Computed values

[PET-OMat-S (machine-learned potential)] Al2BP3 (space group P3m1), under 6 GPa pressure: cell volume per atom = 16.8 A^3/atom
[DFT-r2SCAN] InNiSb (space group F-43m): cell volume per atom = 20.1 A^3/atom
[DFT (LDA)] RuB (space group P63/mmc): cell volume per atom = 9.9 A^3/atom
[DFT-HSE06] Ti2VMoN2 (space group Imm2): cell volume per atom = 11.7 A^3/atom
[SOGGA] RbAgPo (space group P4/nmm): cell volume per atom = 33.3 A^3/atom
[SCAN] HfZrMoZn (space group P4mm): cell volume per atom = 18.1 A^3/atom
[DFT-HSE06] Pt5Ga (space group Cmmm): cell volume per atom = 14.9 A^3/atom
[DFT-HSE06] GaNbO4 (space group C2/m): cell volume per atom = 12.4 A^3/atom; vs experimental value: GaNbO4 (C2): volume 12.59 Å³/atom (diffraction)
[PET-OMat-S+D3(BJ) (machine-learned potential)] RbCdSbBr3Cl3 (space group P1) (remark: doubtful: it relaxed to a cell whose proportions differ from the given one's by over 8%): cell volume per atom = 33.3 A^3/atom
[MACE-MPA-0 (machine-learned potential)] Nb7Cu (space group P4/mmm): cell volume per atom = 17.5 A^3/atom
[DFT-r2SCAN] Ti2NbGe3 (space group P-6m2): cell volume per atom = 16.4 A^3/atom
[PET-OMat-S (machine-learned potential)] MgCu2GeTe3Se (space group Cm): cell volume per atom = 27.6 A^3/atom